DFT results

Q: What does GGA-PBEsol give for Rh2O3(II)-type In2O3?
A: The V/N is 12.4 Å^3/atom.
Experiment gives In2O3 (R-3c) a volume of 12.61 Å³/atom (diffraction).

Task: estimate the CHGNet 0.3.0 (machine-learned potential) result for Pt (No. 225).
Answer: V/N 15.7 Å^3/atom
Measurements on it find a volume of 15.08 Å³/atom (diffraction).

Q: What does GGA-PBEsol give for Hf2LaKS6 (No. 123)?
A: The V/N is 23.5 Å^3/atom.

Task: estimate the PET-MAD-S 1.6 (machine-learned potential) result for RuMnP2 (No. 11) (-1.5% (100) biaxial strain).
Answer: V/N 11.9 Å^3/atom

Q: What does PBE+D3(BJ) give for Sn5MgO6 (No. 99) (+1.5% (001) biaxial strain)?
A: The V/N is 17.6 Å^3/atom.

Q: What does GGA-PBE give for fluorite-type SnO2 (No. 225)?
A: The V/N is 11.7 Å^3/atom.
In the lab, SnO2 (P42/mnm) shows a volume of 11.91 Å³/atom (diffraction).

Q: What does PET-MAD-S 1.6 (machine-learned potential) give for Al2In2PAs3 (No. 25)?
A: The V/N is 24.9 Å^3/atom.

Q: What does GGA-PBEsol give for HfGeSi2O8 (No. 119) (-3% (001) biaxial strain)?
A: The V/N is 9.8 Å^3/atom.

Task: estimate the SevenNet-l3i5 (machine-learned potential) result for epsilon-SnCu3 (No. 59) (+3.6% (001) biaxial strain).
Answer: V/N 14.7 Å^3/atom
Experimentally, unstrained SnCu3 (Pmmn) has a volume of 14.05 Å³/atom (diffraction).

Task: estimate the GGA-PBEsol result for L10 PdCo.
Answer: V/N 12.8 Å^3/atom

Q: What does GGA-PBEsol give for TaLaZn2N4 (No. 119) (P = 6 GPa)?
A: The V/N is 12.4 Å^3/atom.

Q: What does GGA-PBE give for stishovite (SiO2) (No. 136)?
A: The V/N is 8.0 Å^3/atom.
In the lab, it shows a volume of 7.77 Å³/atom (diffraction).

Task: estimate the GGA-PBE result for NaCl-type SnP (uniaxially strained by +4.5% along [001]).
Answer: V/N 22.4 Å^3/atom

Q: What does MACE-MPA-0 (machine-learned potential) give for YSi2NbO8 (No. 119)?
A: The V/N is 11.5 Å^3/atom.

Q: What does GGA-PBE give for GaAl5As4Sb2 (No. 1) (-2% (100) biaxial strain)?
A: The V/N is 24.9 Å^3/atom.

Q: What does MACE-MPA-0 (machine-learned potential) give for NaK4Cl5 (No. 87) (P = 8 GPa)?
A: The V/N is 23.6 Å^3/atom.

Task: estimate the GGA-PBE result for NaLiS2 (P63/mmc) (+2.25% biaxial strain in the (0001) plane).
Answer: V/N 20.6 Å^3/atom

Q: What does PET-OMat-S (machine-learned potential) give for Sn5Ge3Si4 (No. 156) (uniaxially strained by -1.5% along [1-100])?
A: The V/N is 27.4 Å^3/atom.

Task: estimate the GGA-PBE result for Ga3Fe (No. 136) (-1% (001) biaxial strain).
Answer: V/N 16.1 Å^3/atom
Experiment gives unstrained Ga3Fe (P42/mnm) a volume of 16.12 Å³/atom (diffraction).

Task: estimate the WC result for WTiO5 (No. 31).
Answer: V/N 13.1 Å^3/atom

Q: What does AM05 give for RuPbP2 (No. 160) (P = 4 GPa)?
A: The V/N is 21.3 Å^3/atom.

Q: What does DFT-LDA give for anatase-type ZrO2?
A: The V/N is 13.9 Å^3/atom.
In the lab, ZrO2 (P21/c) shows a volume of 11.70 Å³/atom (diffraction).

Q: What does GGA-PBEsol give for TiZrSr2O6 (No. 123)?
A: The V/N is 13.0 Å^3/atom.

Task: estimate the SevenNet-0 (machine-learned potential) result for PbPtF6 (R-3m).
Answer: V/N 14.3 Å^3/atom

Q: What does GGA-PBE give for Fe3P2O10 (No. 12) (uniaxially strained by +1% along [100])?
A: The V/N is 11.7 Å^3/atom.

Q: What does SevenNet-0 (machine-learned potential) give for HfO2 (No. 61) (+2.4% (001) biaxial strain)?
A: The V/N is 12.0 Å^3/atom.
In experiments on unstrained HfO2 (Pbca), the volume is 11.04 Å³/atom (diffraction).

Q: What does GGA-PBE give for Sn2GeSi (No. 25) (+1% (001) biaxial strain)?
A: The V/N is 29.5 Å^3/atom.

Q: What does GGA-PBEsol give for LaBaLiTeO6 (No. 216)?
A: The V/N is 12.6 Å^3/atom.

Task: estimate the GGA-PBE result for BiCs3SbBr9 (No. 156) (uniaxially strained by +1.2% along [1-100]).
Answer: V/N 41.8 Å^3/atom

Task: estimate the GGA-PBEsol result for FeLiP2O7 (No. 4) (-1.5% (001) biaxial strain).
Answer: V/N 11.6 Å^3/atom
In the lab, unstrained FeLiP2O7 (P21) shows a volume of 11.51 Å³/atom (diffraction).

Q: What does CHGNet 0.3.0 (machine-learned potential) give for ZnK4P2 (No. 166) (+1% (0001) biaxial strain)?
A: The V/N is 34.3 Å^3/atom.
Experimentally, unstrained ZnK4P2 (R-3m) has a volume of 34.53 Å³/atom (diffraction).

Task: estimate the MACE-MPA-0 (machine-learned potential) result for NiCaSi2O6 (No. 15) (uniaxially strained by -1% along [001]).
Answer: V/N 11.3 Å^3/atom
As measured, unstrained NiCaSi2O6 (C2/c) has a volume of 10.89 Å³/atom (diffraction).